First-principles data

[PET-OMAD-S (machine-learned potential)] lithium beryllium germanide (LiBe₂Ge₂) [P4/nmm]: enthalpy of formation = 0.0 eV per atom
[PW91] titanium tungsten tantalum carbide (TiWTaC₃) [C2/c] (remark: doubtful: it includes the strain energy of another functional's geometry): enthalpy of formation = -0.5 eV per atom
[PBE] hafnium cobalt palladium germanide (Hf₃CoPd₂Ge₃) [Amm2]: enthalpy of formation = -0.7 eV per atom
[PBE] cubic BaTiO3 [Pm-3m], started as Pmmm: enthalpy of formation = -3.1 eV per atom [lab value: BaTiO3 (tetragonal, P4mm): formation enthalpy = -1641 kJ/mol, or -3.402 eV/atom]
[PBE+U] NaVAs₂O₇ [C2]: enthalpy of formation = -2.0 eV per atom
[PBE] yttrium iron cobalt boride (Y₂Fe₃Co₄B₃) [P6/mmm]: enthalpy of formation = -0.3 eV per atom
[r2SCAN] magnesium copper oxide (MgCuO₂) [R3̄m] (remark: doubtful: it includes the strain energy of another functional's geometry): enthalpy of formation = -1.7 eV per atom
[SevenNet-0+D3(BJ) (machine-learned potential)] As₂Sb₂Se₃Te₃ [Cm]: enthalpy of formation = -0.1 eV per atom
[TPSS] BaPtGe [P-6m2]: enthalpy of formation = -0.7 eV per atom
[PET-OMAD-S (machine-learned potential)] W3VGeSi7 [I4mm]: enthalpy of formation = -0.4 eV per atom
[PBEsol] niobium platinum nickel silicide (Nb₂PtNiSi₂) [P2₁/m]: enthalpy of formation = -0.8 eV per atom
[PBE] sodium magnesium aluminum sulfide (NaMgAlS₃) [C2/c] (remark: doubtful: it includes the strain energy of another functional's geometry): enthalpy of formation = -1.1 eV per atom
[PBE+D3(BJ)] In2GaP2As [P3m1]: enthalpy of formation = -0.2 eV per atom
[PBEsol] HfNiSi4 [R-3m]: enthalpy of formation = -0.4 eV per atom
[LDA] zirconium sulfide (ZrS₂) [P4₂/nmc] (remark: doubtful: it includes the strain energy of another functional's geometry): enthalpy of formation = -1.5 eV per atom [lab value: ZrS2 (P-3m1): formation enthalpy = -576.9 kJ/mol (at 298 K)]
[PBE] InGaNAs [R3m]: enthalpy of formation = -0.1 eV per atom